DFT results

At the MACE-MPA-0 (machine-learned potential) level, Ni<sub>2</sub>Fe<sub>6</sub>As<sub>3</sub>P (space group #6) shows a G<sub>VRH</sub> of 42.22 GPa, an E<sub>VRH</sub> of 114.6 GPa, a highest Γ-point phonon frequency of the simulation cell of 326.1 cm-1, a mixing enthalpy with respect to Pmn21 Fe<sub>3</sub>NiP<sub>2</sub> and Pmn21 Fe<sub>3</sub>NiAs<sub>2</sub> of -6.518 meV/atom, a Poisson's ratio (Voigt–Reuss–Hill average) of 0.357 and a polycrystalline longitudinal elastic wave velocity v<sub>l</sub> of 4.870 km s⁻¹.
At the MACE-MPA-0 (machine-learned potential) level, Sn2TiSiO8 (space group Pm) shows a G<sub>VRH</sub> of 102.3 GPa, an E<sub>VRH</sub> of 261.6 GPa and a highest Γ-point phonon frequency of the simulation cell of 805.0 cm-1.
At the SevenNet-l3i5 (machine-learned potential) level, AgFeAs (space group P4/nmm) (remark: doubtful: it relaxed to a cell whose proportions differ from the given one's by over 8%) shows a G<sub>VRH</sub> of 14.23 GPa, an E<sub>VRH</sub> of 40.87 GPa, a stiffness matrix element C11 of 108.7 GPa, a stiffness matrix element C12 of 94.28 GPa, a stiffness matrix element C13 of 101.1 GPa and a stiffness matrix element C33 of 198.9 GPa.
According to DFT-PBEsol, CdMgSSe (space group #156) has a G<sub>VRH</sub> of 15.84 GPa, an E<sub>VRH</sub> of 43.24 GPa, a stiffness matrix element C11 of 76.53 GPa, a stiffness matrix element C12 of 45.43 GPa, a stiffness matrix element C13 of 38.49 GPa and a stiffness matrix element C33 of 80.87 GPa.
According to PET-OMAD-S+D3(BJ) (machine-learned potential), WPBr (space group #160) has a G<sub>VRH</sub> of 41.50 GPa, an E<sub>VRH</sub> of 103.7 GPa, a stiffness matrix element C11 of 193.5 GPa, a stiffness matrix element C12 of 51.24 GPa, a stiffness matrix element C13 of 30.43 GPa and a stiffness matrix element C33 of 77.83 GPa.
At the DFT-PBEsol level, Na3LiCl4 (space group Pm-3m) shows a G<sub>VRH</sub> of 16.51 GPa, an E<sub>VRH</sub> of 41.31 GPa, a highest Γ-point phonon frequency of the simulation cell of 213.6 cm-1, a Poisson's ratio (Voigt–Reuss–Hill average) of 0.251, a polycrystalline longitudinal elastic wave velocity v<sub>l</sub> of 4.782 km s⁻¹ and a v<sub>t</sub> (polycrystal) of 2.759 km s⁻¹.
According to PET-OMat-S (machine-learned potential), FeAl<sub>2</sub>Co<sub>3</sub> (space group #164) has a G<sub>VRH</sub> of 99.80 GPa, an E<sub>VRH</sub> of 252.9 GPa, a highest Γ-point phonon frequency of the simulation cell of 354.5 cm-1 and a mixing enthalpy with respect to Pm-3m CoFe and Pm-3m CoAl of -4.036 meV/atom.
According to MACE-MPA-0+D3(BJ) (machine-learned potential), cubic SnBaO<sub>3</sub> has a G<sub>VRH</sub> of 87.54 GPa, an E<sub>VRH</sub> of 217.4 GPa, a stiffness matrix element C11 of 264.3 GPa, a stiffness matrix element C12 of 78.52 GPa, a stiffness matrix element C44 of 84.14 GPa and a Poisson's ratio (Voigt–Reuss–Hill average) of 0.242. As measured, it has a shear modulus of 99.9 GPa (cubic, ceramic, 298 K, about 95% dense), a Young's modulus of 244 GPa (cubic, ceramic) and a Poisson's ratio of 0.221 (polycrystal, 95% dense, ultrasonic pulse-echo).
According to PET-MAD-S 1.6 (machine-learned potential), ZnBeCaGe<sub>2</sub> (space group #129) has a G<sub>VRH</sub> of 40.56 GPa, an E<sub>VRH</sub> of 101.7 GPa, a stiffness matrix element C11 of 114.7 GPa, a stiffness matrix element C12 of 48.73 GPa, a stiffness matrix element C13 of 36.29 GPa and a stiffness matrix element C33 of 147.0 GPa.
According to DFT-PBEsol, Cd<sub>4</sub>Se<sub>2</sub>STe (space group #6) has a G<sub>VRH</sub> of 15.67 GPa, an E<sub>VRH</sub> of 42.69 GPa, a highest Γ-point phonon frequency of the simulation cell of 262.3 cm-1, a mixing enthalpy with respect to Pmm2 Cd<sub>4</sub>Se<sub>3</sub>Te and Pmm2 Cd<sub>4</sub>S<sub>3</sub>Te of 2.967 meV/atom, a Poisson's ratio (Voigt–Reuss–Hill average) of 0.362 and a polycrystalline longitudinal elastic wave velocity v<sub>l</sub> of 3.601 km s⁻¹.
According to DFT-PBEsol, vacancy-ordered double perovskite SnRb<sub>2</sub>Cl<sub>6</sub> (space group #225) has a G<sub>VRH</sub> of 6.87 GPa, an E<sub>VRH</sub> of 17.47 GPa, a stiffness matrix element C11 of 19.44 GPa, a stiffness matrix element C12 of 9.32 GPa, a stiffness matrix element C44 of 8.44 GPa and a Poisson's ratio (Voigt–Reuss–Hill average) of 0.271.
According to PET-OMat-S+D3(BJ) (machine-learned potential), Sn<sub>2</sub>Zr<sub>2</sub>S<sub>7</sub>Se (space group #156) has a G<sub>VRH</sub> of 23.54 GPa, an E<sub>VRH</sub> of 58.59 GPa, a stiffness matrix element C11 of 128.9 GPa, a stiffness matrix element C12 of 33.33 GPa, a stiffness matrix element C13 of 10.47 GPa and a stiffness matrix element C33 of 40.02 GPa.
At the PET-OMat-S+D3(BJ) (machine-learned potential) level, SiGe<sub>5</sub>N<sub>8</sub> (space group #82) shows a G<sub>VRH</sub> of 107.5 GPa, an E<sub>VRH</sub> of 273.5 GPa, a highest Γ-point phonon frequency of the simulation cell of 862.4 cm-1 and a mixing enthalpy with respect to I-43d Ge<sub>3</sub>N<sub>4</sub> and I-43d Si<sub>3</sub>N<sub>4</sub> of 3.616 meV/atom.
According to SevenNet-l3i5+D3(BJ) (machine-learned potential), AuKO<sub>2</sub> (space group #14) has a G<sub>VRH</sub> of 21.39 GPa, an E<sub>VRH</sub> of 57.14 GPa, a highest Γ-point phonon frequency of the simulation cell of 528.8 cm-1, a Poisson's ratio (Voigt–Reuss–Hill average) of 0.336, a polycrystalline longitudinal elastic wave velocity v<sub>l</sub> of 3.544 km s⁻¹ and a v<sub>t</sub> (polycrystal) of 1.762 km s⁻¹.
At the DFT-PBEsol level, RbPb2AsBr2 (space group P-6m2) shows a G<sub>VRH</sub> of 13.40 GPa, an E<sub>VRH</sub> of 35.03 GPa, a stiffness matrix element C11 of 40.93 GPa, a stiffness matrix element C12 of 23.31 GPa, a stiffness matrix element C13 of 22.10 GPa and a stiffness matrix element C33 of 57.99 GPa.
According to PET-OMat-S (machine-learned potential), MnFe3 (space group C2/m) has a G<sub>VRH</sub> of 90.76 GPa, an E<sub>VRH</sub> of 205.8 GPa, a Poisson's ratio (Voigt–Reuss–Hill average) of 0.134, a polycrystalline longitudinal elastic wave velocity v<sub>l</sub> of 4.916 km s⁻¹, a v<sub>t</sub> (polycrystal) of 3.196 km s⁻¹ and a Debye temperature from elastic constants of 478.1 K.
According to PBE+D3(BJ), NbMoSe2Te2 (space group P-6m2) has a G<sub>VRH</sub> of 34.67 GPa, an E<sub>VRH</sub> of 86.05 GPa, a stiffness matrix element C11 of 147.0 GPa, a stiffness matrix element C12 of 44.39 GPa, a stiffness matrix element C13 of 25.30 GPa and a stiffness matrix element C33 of 63.23 GPa.
At the PBEsol+D3 level, NaKH<sub>2</sub> (space group #123) shows a G<sub>VRH</sub> of 14.09 GPa, an E<sub>VRH</sub> of 33.63 GPa, a mixing enthalpy with respect to Fm-3m NaH and Fm-3m KH of 54.00 meV/atom, a Poisson's ratio (Voigt–Reuss–Hill average) of 0.193, a polycrystalline longitudinal elastic wave velocity v<sub>l</sub> of 4.998 km s⁻¹ and a v<sub>t</sub> (polycrystal) of 3.083 km s⁻¹.
At the DFT-PBE level, chalcopyrite BeSiAs2 (space group I-42d) shows a G<sub>VRH</sub> of 57.58 GPa, an E<sub>VRH</sub> of 138.1 GPa, a stiffness matrix element C11 of 133.6 GPa, a stiffness matrix element C12 of 48.08 GPa, a stiffness matrix element C13 of 47.79 GPa and a stiffness matrix element C33 of 135.4 GPa.
At the PET-MAD-S 1.6 (machine-learned potential) level, Au<sub>3</sub>AsS<sub>3</sub> (space group #161) shows a G<sub>VRH</sub> of 9.82 GPa, an E<sub>VRH</sub> of 26.46 GPa, a stiffness matrix element C11 of 40.20 GPa, a stiffness matrix element C12 of 18.24 GPa, a stiffness matrix element C13 of 26.32 GPa and a stiffness matrix element C33 of 38.64 GPa.
At the SevenNet-l3i5 (machine-learned potential) level, AuGa2 (space group Fm-3m) shows a G<sub>VRH</sub> of 4.04 GPa, an E<sub>VRH</sub> of 11.88 GPa, a stiffness matrix element C11 of 75.89 GPa, a stiffness matrix element C12 of 65.70 GPa, a stiffness matrix element C44 of 3.45 GPa and a Poisson's ratio (Voigt–Reuss–Hill average) of 0.471.
At the PET-MAD-S 1.6+D3(BJ) (machine-learned potential) level, In<sub>4</sub>CdZnSe<sub>8</sub> (space group #5) shows a G<sub>VRH</sub> of 18.05 GPa, an E<sub>VRH</sub> of 46.05 GPa, a highest Γ-point phonon frequency of the simulation cell of 226.7 cm-1 and a mixing enthalpy with respect to Aem2 CdIn<sub>2</sub>Se<sub>4</sub> and Aem2 ZnIn<sub>2</sub>Se<sub>4</sub> of 1.321 meV/atom.
According to PET-OMat-S (machine-learned potential), NiPdPtFe (space group #47) has a G<sub>VRH</sub> of 84.32 GPa, an E<sub>VRH</sub> of 211.0 GPa and a Poisson's ratio (Voigt–Reuss–Hill average) of 0.251.
According to EAM (force field), FeCo2Pt3 (space group P4/mmm) has a G<sub>VRH</sub> of 63.04 GPa, an E<sub>VRH</sub> of 173.1 GPa, a stiffness matrix element C11 of 337.2 GPa, a stiffness matrix element C12 of 159.1 GPa, a stiffness matrix element C13 of 205.3 GPa and a stiffness matrix element C33 of 243.7 GPa.
According to MACE-MPA-0 (machine-learned potential), Zr4O4Te3S (space group R3) has a G<sub>VRH</sub> of 32.18 GPa, an E<sub>VRH</sub> of 88.65 GPa, a highest Γ-point phonon frequency of the simulation cell of 447.5 cm-1, a mixing enthalpy with respect to P213 ZrOS and P213 ZrOTe of 23.47 meV/atom, a Poisson's ratio (Voigt–Reuss–Hill average) of 0.377 and a polycrystalline longitudinal elastic wave velocity v<sub>l</sub> of 4.931 km s⁻¹.
At the PET-OMat-S (machine-learned potential) level, hexagonal diamond Si (space group #194) shows a G<sub>VRH</sub> of 63.37 GPa, an E<sub>VRH</sub> of 154.6 GPa, a stiffness matrix element C11 of 185.1 GPa, a stiffness matrix element C12 of 55.94 GPa, a stiffness matrix element C13 of 36.81 GPa and a stiffness matrix element C33 of 198.1 GPa. In the lab, Si (diamond cubic, Fd-3m) shows a shear modulus of 63.7 GPa (300 K, square root of c44(c11-c12)/2 from single-crystal constants). In the lab, Si (phase not stated) shows a Young's modulus of 160 GPa (membrane material).
According to DFT-PBE, Ga<sub>5</sub>InP<sub>6</sub> (space group #156) has a G<sub>VRH</sub> of 45.73 GPa, an E<sub>VRH</sub> of 113.3 GPa, a stiffness matrix element C11 of 137.4 GPa and a stiffness matrix element C12 of 44.82 GPa.
According to PET-MAD-S 1.6 (machine-learned potential), ZrHfH<sub>4</sub> (space group #12) (remark: doubtful: it relaxed to a cell whose proportions differ from the given one's by over 8%) has a G<sub>VRH</sub> of 25.01 GPa, an E<sub>VRH</sub> of 69.51 GPa, a Poisson's ratio (Voigt–Reuss–Hill average) of 0.390, a polycrystalline longitudinal elastic wave velocity v<sub>l</sub> of 4.051 km s⁻¹, a v<sub>t</sub> (polycrystal) of 1.723 km s⁻¹ and a Debye temperature from elastic constants of 278.9 K.
At the MEAM (force field) level, CuCo (space group #59) shows a G<sub>VRH</sub> of 63.93 GPa, an E<sub>VRH</sub> of 169.7 GPa, a Poisson's ratio (Voigt–Reuss–Hill average) of 0.327, a polycrystalline longitudinal elastic wave velocity v<sub>l</sub> of 5.346 km s⁻¹, a v<sub>t</sub> (polycrystal) of 2.709 km s⁻¹ and a Debye temperature from elastic constants of 398.5 K.
At the PET-OMat-S (machine-learned potential) level, Sn<sub>3</sub>AuPt<sub>3</sub>La<sub>2</sub>Si (space group #1) shows a G<sub>VRH</sub> of 20.22 GPa, an E<sub>VRH</sub> of 56.58 GPa, a highest Γ-point phonon frequency of the simulation cell of 321.8 cm-1 and a mixing enthalpy with respect to C2 La<sub>2</sub>Pt<sub>3</sub>AuSi<sub>4</sub> and C2 La<sub>2</sub>Pt<sub>3</sub>AuSn<sub>4</sub> of 19.50 meV/atom.
According to PET-MAD-S 1.6 (machine-learned potential), Mg3S2Te (space group P31m) has a G<sub>VRH</sub> of 17.61 GPa, an E<sub>VRH</sub> of 47.15 GPa, a stiffness matrix element C11 of 75.13 GPa, a stiffness matrix element C12 of 38.56 GPa, a stiffness matrix element C13 of 34.02 GPa and a stiffness matrix element C33 of 75.09 GPa.
According to MACE-MPA-0 (machine-learned potential), Sc<sub>5</sub>YN<sub>6</sub> (space group #12) has a G<sub>VRH</sub> of 149.9 GPa, an E<sub>VRH</sub> of 351.5 GPa, a Poisson's ratio (Voigt–Reuss–Hill average) of 0.172, a polycrystalline longitudinal elastic wave velocity v<sub>l</sub> of 9.122 km s⁻¹, a v<sub>t</sub> (polycrystal) of 5.742 km s⁻¹ and a Debye temperature from elastic constants of 819.6 K.